Experimentally, Li2AgAl (F-43m) has a volume of 16.00 Å³/atom (diffraction). Within GGA-PBEsol, Li₂AgAl in F4̄3m is found to have a cell volume per atom of 15.1 Å³ per atom.
Experimentally, SiC (R3m) has a volume of 10.36 Å³/atom (diffraction). Within GGA-PBEsol, 4H-SiC in P63mc (started as P63mc (form 1)) is found to have a cell volume per atom of 10.5 Å³ per atom.
As measured, Cr3Si (Pm-3n) has a volume of 11.81 Å³/atom (diffraction). Within GGA-PBEsol, Cr3Si in Fm-3m is found to have a cell volume per atom of 11.3 Å³ per atom.
FeYAsS in P4/nmm (moments aligned ferromagnetically) was studied in GGA-PBE, where its cell volume per atom equals 19.8 Å³ per atom.
Within GGA-PBEsol, In₃GaN₄ in Pm is found to have a cell volume per atom of 14.4 Å³ per atom.
Within PET-OMat-S (machine-learned potential), Ag₄CuAl₅ in P6̄m2 (P = 4.5 GPa) is found to have a cell volume per atom of 15.5 Å³ per atom.
CdZn₂Te₃ in P3m1 (ε_[11̄00] = -2%, uniaxial) was studied in GGA-PBE, where its cell volume per atom equals 31.4 Å³ per atom.
As measured, ZnTe (F-43m) has a volume of 28.08 Å³/atom (diffraction). ZnTe in F-43m was studied in PBE+D3(BJ), where its cell volume per atom equals 28.5 Å³ per atom.